Computed values

the Mn-Hg-Sn compound MnHg2Sn2 (space group Fmmm) was studied in TPSS, where its calculated band gap equals 0.0 eV.
Hf2PbSiO8 (space group I-4m2) was studied in HSE06@PBE, where its calculated band gap equals 3.6 eV.
Y4Pd4GaBi (space group P4/m) was studied in PBE, where its enthalpy of formation equals -0.9 eV atom⁻¹.
MgZn4S4Se (space group R3m) (+3% uniaxial strain along [0001]) was studied in PBE, where its a-axis lattice constant equals 3.888 Å, its lattice parameter c equals 49.83 Å, its theoretical density equals 3.765 g/cm^3, its avg. NN distance r_NN equals 2.414 Å, its distance from magnesium to the closest atom in its first coordination shell equals 2.513 Å and its first-shell Mg bond distance (max.) equals 2.516 Å.
Within WC, Cu3PdN (space group Pm-3m) (-1.5% biaxial strain in the (110) plane) is found to have a density of states N(E) averaged over approximately E_F ± 0.2 eV of 0.093 states/eV per atom and a strain energy E_s of 4.866 meV per atom.
Within PBE, TiHfSi2 (space group Pmm2) (on the lattice of TiTaSi2) is found to have a density of states N(E) averaged over approximately E_F ± 0.2 eV of 0.559 states/eV per atom and an average v_F of 4.037 10⁵ m/s.
PrBi2O4Br (space group P4/mmm) was studied in PBEsol, where its V/N equals 17 Å3/atom. As measured, it has a volume of 17.89 Å³/atom (diffraction).
Ti2GeSi3 (space group P2/c) (-2% biaxial strain in the (001) plane) was studied in PBEsol, where its V/N equals 14 Å3/atom.
the indium gallium nitride InGa3N4 (space group Cm) (+1% biaxial strain in the (100) plane) was studied in PBE, where its V/N equals 13 Å3/atom.
the barium tin arsenide Ba2SnAs2 (space group Cmc21) was studied in MACE-MPA-0 (machine-learned potential) (remark: without LO-TO splitting), where its ω_max(Γ) equals 166 cm^-1.
Within PBE, CuAlSi2N4 (space group I-4) is found to have a calculated band gap of 2.1 eV.
Within MACE-MPA-0 (machine-learned potential), ZnMn3O7 (space group R-3) (+1% biaxial strain in the (0001) plane) is found to have a strain energy E_s of 2.352 meV per atom and an average in-plane stress (tensile positive) of 3.260 GPa.
Within rev-vdW-DF2, CuSn2SbF8 (space group P4mm) is found to have a theoretical density of 5.407 g/cm^3, an avg. NN distance r_NN of 2.196 Å, an a-axis lattice constant of 4.225 Å, a lattice parameter c of 9.888 Å and an average distance from the F site to the atoms in its nearest-neighbour shell of 2.271 Å.
the zirconium titanium oxide ZrTi3O8 (space group Pm) (-1% uniaxial strain along [100]) was studied in PBEsol, where its strain energy E_s equals 0.230 meV per atom and its axial stress under uniaxial loading (tensile positive) equals -0.354 GPa.
ZnSiN2 (space group P3m1) (at 6 GPa) was studied in HSE06, where its calculated band gap equals 2.0 eV.
the hafnium zirconium molybdenum nitride HfZrMo4N6 (space group R3) (-1.6% biaxial strain in the (0001) plane) was studied in PBE, where its relative change in the (0001) interplanar spacing equals 0.783 %.
Within PET-OMat-S (machine-learned potential), a two-dimensional (2D) nanosheet of molybdenum sulfide MoS2 (-1.2% biaxial strain in its plane) is found to have a lowest ω_opt(Γ) (< 0 if imaginary) of 281.0 cm^-1.
Within PBE, the Hg-In compound HgIn (space group R-3m) (-2.25% biaxial strain in the (0001) plane, other dimensions held) is found to have a density of states N(E) averaged over approximately E_F ± 0.2 eV of 0.426 states/eV per atom, an average v_F of 12.35 10⁵ m/s and an average in-plane stress (tensile positive) of -1.491 GPa.
Within r2SCAN, ZrPt3Si3Ge (space group Pm) is found to have a density of states N(E) averaged over approximately E_F ± 0.2 eV of 0.415 states/eV per atom.
Within PBE, Ag (space group Fm-3m) (at 6 GPa) is found to have a V/N of 17 Å3/atom. In the lab, Ag (Fm-3m) at ambient pressure shows a volume of 16.87 Å³/atom (diffraction).
Within r²SCAN+D3(BJ), TlGaSeTe (space group R3m) is found to have an enthalpy of formation of -0.3 eV atom⁻¹.
Within PET-MAD-S 1.6 (machine-learned potential), the gallium aluminum antimonide GaAlSb2 (space group R3m) (+0.5% biaxial strain in the (0001) plane) is found to have a strain energy E_s of 0.485 meV per atom and an average in-plane stress (tensile positive) of 0.530 GPa.
Within LDA, HfSiO4 (space group I-4m2) (remark: without LO-TO splitting) is found to have an ω_max(Γ) of 822 cm^-1. As measured, HfSiO4 (I41/amd) has a highest zone-centre phonon of 1018 cm⁻¹ (Raman spectroscopy).
Within WC, cubic perovskite RbMnF3 (space group Pm-3m) (on the lattice of KMnF3) is found to have a net magnetic moment μ of 0.0 μB/atom.